First-principles data

Li2H2SeO5 (space group P21, monoclinic), -1.6% uniaxial strain along [001]
functional: DFT (PBEsol)
unit-cell parameter a: 5.647 Å
cell length b: 4.957 Å
c lattice constant: 8.313 Å
crystallographic density Dx: 2.603 g/cm³
average nearest-neighbour interatomic distance: 1.514 Å
shortest bond length from H to its first coordination sphere: 0.992 Å
experiment: Li2H2SeO5 (P21): a = 5.58, b = 5.028, c = 8.452 Å (diffraction, on the paper's own axes); unstrained Li2H2SeO5 (monoclinic, P21): density = 2.56 g/cm³

cubic BAs (space group F-43m, cubic)
functional: DFT-LDA
unit-cell parameter a: 4.748 Å
crystallographic density Dx: 5.320 g/cm³
average nearest-neighbour interatomic distance: 2.056 Å
experiment: a = 4.777 Å (cubic, 298 K), density = 5.22 g/cm³ (zincblende, 300 K)

ordered W0.75Mo0.25S2 (space group P-6m2, hexagonal), +0.5% uniaxial strain along [1-100]
functional: PBE+D3(BJ)
unit-cell parameter a: 3.164 Å
c lattice constant: 24.24 Å
crystallographic density Dx: 7.164 g/cm³
average nearest-neighbour interatomic distance: 2.405 Å
shortest bond length from S to its first coordination sphere: 2.400 Å
distance from S to its farthest first-shell neighbor: 2.411 Å

Ag2Se (space group I4/mmm, tetragonal)
functional: DFT (PBEsol)
unit-cell parameter a: 4.454 Å
c lattice constant: 6.270 Å
crystallographic density Dx: 7.868 g/cm³
average nearest-neighbour interatomic distance: 2.723 Å
experiment: Ag2Se (naumannite, P212121): density = 8.24 g/cm³ (calculated from X-ray cell)

ordered Hf0.5Zr0.5Ge0.5Si0.5O4 (space group I-4, tetragonal)
functional: DFT (PBE)
unit-cell parameter a: 4.832 Å
c lattice constant: 10.61 Å
crystallographic density Dx: 6.682 g/cm³
average nearest-neighbour interatomic distance: 1.799 Å
shortest bond length from Zr to its first coordination sphere: 2.183 Å
distance from Zr to its farthest first-shell neighbor: 2.253 Å

HfSiC2 (space group Pm, monoclinic)
functional: DFT (PBEsol)
unit-cell parameter a: 5.493 Å
cell length b: 3.190 Å
c lattice constant: 13.16 Å
crystallographic density Dx: 8.312 g/cm³
average nearest-neighbour interatomic distance: 1.983 Å
β angle of the conventional unit cell: 92.90 °

PtPdF8 (space group C2, monoclinic), +0.5% uniaxial strain along [100]
functional: DFT (PBE)
unit-cell parameter a: 9.537 Å
cell length b: 6.038 Å
c lattice constant: 6.717 Å
crystallographic density Dx: 5.511 g/cm³
average nearest-neighbour interatomic distance: 1.928 Å
shortest bond length from Pt to its first coordination sphere: 1.891 Å

ordered GaP0.6As0.4 (space group R3m, rhombohedral)
functional: DFT (PBE)
unit-cell parameter a: 3.960 Å
c lattice constant: 48.52 Å
crystallographic density Dx: 4.472 g/cm³
average nearest-neighbour interatomic distance: 2.403 Å